Computed values

kagome Fe3Sn2 (R-3m)
functional: r2SCAN0
lattice constant a: 5.405 Å
unit-cell edge length c: 20.660 Å
experiment: a = 5.344, c = 19.845 Å (rhombohedral)

monoclinic HfO2
functional: hybrid DFT (HSE06)
calculated minimum direct band gap: 5.79 eV
experiment: smallest direct gap = 5.61 eV (monoclinic, powder, 300 K, diffuse reflectance)

Eu2O2(SO4) (C2/c)
functional: PBE0
formation energy per atom: -2.46 eV per atom

spinel ZnMn2O4
functional: r2SCAN+D3
mean atomic volume: 10.7 A^3/atom
experiment: volume = 10.80 Å³/atom (diffraction)

EuCdGeSe4 (Ama2)
functional: RPBE
mean atomic volume: 29.8 A^3/atom

K2B4O7 (P-1)
functional: BLYP
calculated energy band gap: 4.72 eV

intermetallic ZrPt (Cmcm)
functional: OFR2
lattice constant a: 3.432 Å
lattice constant b: 10.336 Å
unit-cell edge length c: 4.256 Å

NaCl-type YbSe
functional: B3LYP
K0: 46 GPa
experiment: bulk modulus = 61 GPa

antifluorite K2O
functional: PBE+D3
formation energy per atom: -1.15 eV per atom
experiment: formation enthalpy = -363 kJ/mol (cubic)

LiAlSi2O6 (C2/c)
functional: DFT-PBE
K0: 130 GPa
experiment: bulk modulus = 147.7 GPa (single crystal, single-crystal X-ray P-V data to 3.19 GPa)

intermetallic HfAu2 (I4/mmm), on the r2SCAN structure
functional: RPA
cohesive energy E_coh: 4.85 eV per atom

CdCl2 (R-3m), on the r2SCAN+rVV10 structure
functional: mTASK
calculated minimum direct band gap: 6.27 eV
experiment: band gap = 6.4 eV (single crystal, near-normal-incidence reflectance)

PbFeO(BO3) (Pnma)
functional: revPBE+D3, Reuss's bound, as under hydrostatic pressure
remark: D3 may have made this false
K0: 59 GPa

rock-salt EuSe
functional: BEEF-vdW
remark: the same as without the splitting, since it is a metal in BEEF-vdW
highest Γ-point phonon frequency including LO-TO splitting: 120 cm⁻¹
experiment: zone-centre LO phonon = 176 cm⁻¹ (cubic, 4.2 K, Raman scattering)

Ce6Si4S17 (P-1)
functional: DFT (r2SCAN)
mean atomic volume: 23.8 A^3/atom
experiment: volume = 23.41 Å³/atom (diffraction)

CsLiSO4 (Pnma)
functional: optB88-vdW
formation energy per atom: -2.04 eV per atom

rock-salt NbC (Fm-3m)
functional: OFR2
lattice constant a: 4.476 Å
experiment: a = 4.469 Å (293 K)

Ag2Mo2O7 (silver molybdenum oxide) (P-1)
functional: r2SCAN0
calculated minimum direct band gap: 4.39 eV
experiment: smallest direct gap = 2.71 eV (diffuse reflectance)

rock-salt LaTe (Fm-3m)
functional: AM05
formation energy per atom: -1.58 eV per atom
experiment: formation enthalpy = -279.2 kJ/mol (298 K, Knudsen effusion mass spectrometry)

Ba2BiInSe5 (Cmc21)
functional: revTPSS
mean atomic volume: 30.5 A^3/atom
experiment: volume = 30.29 Å³/atom (293 K, diffraction)

pyrite-type MnTe2 (Pa-3)
functional: BEEF-vdW
spin moment per Mn atom: 4.24 μ_B
experiment: ordered moment = 5 μB (pyrite, for Mn)

NaSi3BO8 (P-1)
functional: BLYP
K0: 67 GPa
experiment: bulk modulus = 68.7 GPa (triclinic feldspar, B ordered in T1o, high-pressure powder X-ray diffraction)

CuB2O4 (I-42d)
functional: r2SCAN+D4
formation energy per atom: -2.11 eV per atom

diamond (C)
functional: vdW-DF3-opt2
remark: the same as without the splitting, since it has no polar mode
highest Γ-point phonon frequency including LO-TO splitting: 1298 cm⁻¹
experiment: zone-centre LO phonon = 1332.5 cm⁻¹ (diamond, TO and LO equal, Raman)